{"formula": "ordered GaP0.6As0.4", "sg": "Imm2", "case": "(1 0 0) slab, 3.9 Å thick film", "xc": "r2SCAN+D4", "theoretical electronic band gap [eV]": 2.09, "lab value": "bulk GaP0.6As0.4 (alloy, F-43m): band gap 2.1 eV (300 K)"}
{"formula": "WMoSe2Te2", "sg": "P3m1", "case": "Bi substituting for Te (site 2 of 4), 1 in 12", "xc": "r2SCAN+D3(BJ)", "cell parameter a [Å]": 3.403, "unit cell dimension c [Å]": 27.31, "mean distance between the dopant and its 3 nearest neighbours [Å]": 2.875, "change in average atomic volume [%]": -0.213}
{"formula": "alpha-cristobalite germanium(IV) oxide", "sg": "P4_12_12", "case": "(1 0 0) slab, 12.5 Å thick film", "xc": "DFT-HSE06", "theoretical minimum vertical band gap [eV]": 5.105, "lab value": "bulk GeO2 (rutile, P42/mnm): band gap 4.68 eV (10 K, optical absorption)"}
{"formula": "ZnPdSrGe2", "sg": "I-4m2", "case": "neutral He interstitial (He_i), 25-atom host supercell", "xc": "DFT-r2SCAN", "displacement d_max of the most displaced host atom [Å]": 0.113}
{"formula": "InZnLa2", "sg": "P4/mmm", "case": "(1 1 0) slab, 5.3 Å thick film", "xc": "r2SCAN+SOC", "remark": "doubtful: the cells may differ in a second way, such as a distortion that only some of them made, so their differences needn't come from the stated change", "N(E) within ~0.2 eV of EF [states/eV per atom]": 1.191}
{"formula": "AlRuZr4C2", "sg": "P-6m2", "case": "(11-20) slab, 4.9 Å thick film", "xc": "DFT-PBEsol", "work function Φ [eV]": 3.49}
{"formula": "ordered MgS0.5Se0.5", "sg": "I-42d", "case": "(1 1 0) slab, 8.2 Å thick film", "xc": "PBEsol+D3", "ionization potential [eV]": 6.15}
{"formula": "ordered Re3Fe3Al1.5Ga0.5", "sg": "Fmm2", "xc": "PET-OMat-S (machine-learned potential)", "atomic volume [Å³/atom]": 13.5}